Calculated properties

According to hybrid DFT (HSE06), hexagonal Co6UGe6 (P6/mmm, hexagonal) (remark: doubtful) has a volume of 13 Å³ per atom.

According to DFT-LDA, monoclinic C2As2F12N2Te4 (P2_1/c, monoclinic) (remark: doubtful) has a hole mass (harmonic mean over directions) of 3.968 m_e.

According to EAM (force field), FeCoPt2 (P4/mmm) has a volume of 13 Å³ per atom.

According to DFT (r2SCAN), cubic W2TiTa (Pm-3m, cubic) has a density of 15.08 g/cm³, a mean distance to the nearest neighbour of 2.771 Å and a lattice constant a of 6.405 Å.

At the HSE06+D3 level, orthorhombic InScTe3 (Cmc2_1, orthorhombic) (uniaxial strain ∥ [100]: -4.5%) shows a calculated band gap of 0.9 eV.

At the DFT (PBEsol) level, monoclinic nickel germanide (NiGe) (C2/m, monoclinic) shows a formation energy of -0.2 eV per atom.

According to hybrid DFT (HSE06), monoclinic AuKPSe3 (C2/m, monoclinic) (uniaxial strain ∥ [100]: -1.2%) has a calculated band gap of 2.1 eV. When unstrained AuKPSe3 (C2/m) is measured, the band gap is 1.93 eV (powder, 295 K, diffuse reflectance absorption edge).

According to DFT (PBEsol), cubic cesium nickel fluoride (CsNiF3) (Pm-3m, cubic) (remark: not the ground state) has a calculated band gap of 0.5 eV.